Formula  Symmetry  Method  Remark  Result  measured
NaBaBO3  C2/m  DFT (r2SCAN)  -  electronic permittivity 2.96; ionic permittivity 6.91; refractive index 1.72; birefringence 0.049; reflectance below the gap 0.070; electronic polarisability 7.63 Å³ per formula unit  -
La$_{2}$Si$_{3}$O$_{9}$  C2/m  hybrid DFT (HSE06)  -  electronic permittivity 3.53; refractive index 1.88; birefringence 0.062; reflectance below the gap 0.093; electronic polarisability 17.2 Å³ per formula unit  -
ZnIn$_{2}$CrF$_{6}$  I4/mmm  hybrid DFT (HSE06)  -  electronic permittivity 3.51; refractive index 1.87; birefringence 0.033; reflectance below the gap 0.092; electronic polarisability 16.0 Å³ per formula unit  -
LaAlV2O8  P-3m1  DFT (r2SCAN)  has imaginary modes  electronic permittivity 3.72; refractive index 1.93; birefringence 0.140; reflectance below the gap 0.100; electronic polarisability 18.5 Å³ per formula unit; highest polar longitudinal frequency 987 cm-1  -
GeI$_{2}$ (germanium diiodide)  P6$_{3}$mc  r2SCAN and r2SCAN+rVV10  -  electronic permittivity 7.26; ionic permittivity 32.5; refractive index 2.69; birefringence 0.582; reflectance below the gap 0.210; electronic polarisability 17.2 Å³ per formula unit  -
Ag$_{2}$MnGeS$_{4}$  I$\bar{4}$  r2SCAN and HSE06  -  electronic permittivity 5.71; ionic permittivity 2.57; refractive index 2.39; birefringence 0.032; reflectance below the gap 0.168; electronic polarisability 25.8 Å³ per formula unit  -
Rb$_{2}$Te$_{2}$  P$\bar{6}$2m  r2SCAN and r2SCAN+rVV10  -  electronic permittivity 4.00; ionic permittivity 1.84; refractive index 2.00; birefringence 0.635; reflectance below the gap 0.111; electronic polarisability 22.3 Å³ per formula unit  -
Cs2KVF6  R-3m  r2SCAN+U and HSE06  -  electronic permittivity 2.23; ionic permittivity 4.58; refractive index 1.49; birefringence 0.003; reflectance below the gap 0.039; electronic polarisability 12.8 Å³ per formula unit  -
SrGaO(BO$_{3}$)  Pccn  DFT (r2SCAN)  -  electronic permittivity 2.73; ionic permittivity 4.75; refractive index 1.65; birefringence 0.077; reflectance below the gap 0.060; electronic polarisability 8.68 Å³ per formula unit  -
CeVO$_{3}$ (cerium(III) vanadium(III) oxide)  P2$_{1}$/c  r2SCAN+U and PBEsol+U  -  electronic permittivity 6.59; ionic permittivity 17.8; refractive index 2.57; birefringence 0.328; reflectance below the gap 0.193; electronic polarisability 9.34 Å³ per formula unit  -
Ni$_{6}$O$_{7}$  P$\bar{1}$  hybrid DFT (HSE06)  -  electronic permittivity 6.27; refractive index 2.50; birefringence 0.344; reflectance below the gap 0.184; electronic polarisability 18.9 Å³ per formula unit  -
BaSe$_{2}$S  P$\bar{4}$2$_{1}$m  hybrid DFT (HSE06)  -  electronic permittivity 6.04; refractive index 2.46; birefringence 0.177; reflectance below the gap 0.178; electronic polarisability 16.4 Å³ per formula unit  -
Bi$_{2}$ZnF$_{12}$  P$\bar{1}$  r2SCAN and r2SCAN+rVV10  -  electronic permittivity 2.68; ionic permittivity 3.83; refractive index 1.64; birefringence 0.011; reflectance below the gap 0.058; electronic polarisability 17.1 Å³ per formula unit  -
MgCdS$_{2}$  I$\bar{4}$2d  DFT (r2SCAN)  -  electronic permittivity 4.50; ionic permittivity 2.99; refractive index 2.12; birefringence 0.001; reflectance below the gap 0.129; electronic polarisability 12.3 Å³ per formula unit  -
K$_{2}$ReH$_{9}$ (potassium nonahydridorhenate(VII))  P$\bar{6}$2m  hybrid DFT (HSE06)  -  electronic permittivity 2.67; refractive index 1.63; birefringence 0.003; reflectance below the gap 0.058; electronic polarisability 12.3 Å³ per formula unit  -
Pr3SbO7  Cmcm  DFT (r2SCAN)  has imaginary modes  electronic permittivity 4.17; refractive index 2.04; birefringence 0.031; reflectance below the gap 0.117; electronic polarisability 19.8 Å³ per formula unit; highest polar longitudinal frequency 711 cm-1  -
Ca2MgCrN4  Pmn21  hybrid DFT (HSE06)  -  electronic permittivity 5.07; refractive index 2.25; birefringence 0.126; reflectance below the gap 0.148; electronic polarisability 15.8 Å³ per formula unit  -
ZnSc2Se4  Fd-3m  hybrid DFT (HSE06)  -  electronic permittivity 7.19; refractive index 2.68; birefringence 0.000; reflectance below the gap 0.209; electronic polarisability 26.8 Å³ per formula unit  -
Rb$_{2}$LiAsO$_{4}$  Cmc2$_{1}$  DFT (r2SCAN)  -  electronic permittivity 2.56; ionic permittivity 4.61; refractive index 1.60; birefringence 0.007; reflectance below the gap 0.053; electronic polarisability 10.9 Å³ per formula unit  -
AgTaO(SeO$_{3}$)$_{2}$  Cmcm  hybrid DFT (HSE06)  -  electronic permittivity 4.04; refractive index 2.01; birefringence 0.242; reflectance below the gap 0.113; electronic polarisability 18.1 Å³ per formula unit  -
MoS$_{2}$ (molybdenum disulphide)  P$\bar{6}$m2  hybrid DFT (HSE06)  -  electronic permittivity 9.95; refractive index 3.15; birefringence 1.624; reflectance below the gap 0.269; electronic polarisability 10.6 Å³ per formula unit  MoS2 (P63/mmc): electronic permittivity 6.2 (single crystal, along c, oscillator fit to polarized infrared reflectance), size of the birefringence 2.3 (single crystal); MoS2 (molybdenite, P63/mmc): refractive index 4.7 (at 589.3 nm)
HfVO4  P2/c  hybrid DFT (HSE06)  -  electronic permittivity 5.36; refractive index 2.31; birefringence 0.150; reflectance below the gap 0.157; electronic polarisability 8.72 Å³ per formula unit  -
K2NiF4-type barium orthostannate  -  hybrid DFT (HSE06)  -  electronic permittivity 3.81; refractive index 1.95; birefringence 0.024; reflectance below the gap 0.104; electronic polarisability 13.3 Å³ per formula unit  -
NiSeO3  Pnma  r2SCAN+U and HSE06  -  electronic permittivity 4.24; ionic permittivity 5.06; refractive index 2.06; birefringence 0.147; reflectance below the gap 0.120; electronic polarisability 6.84 Å³ per formula unit  -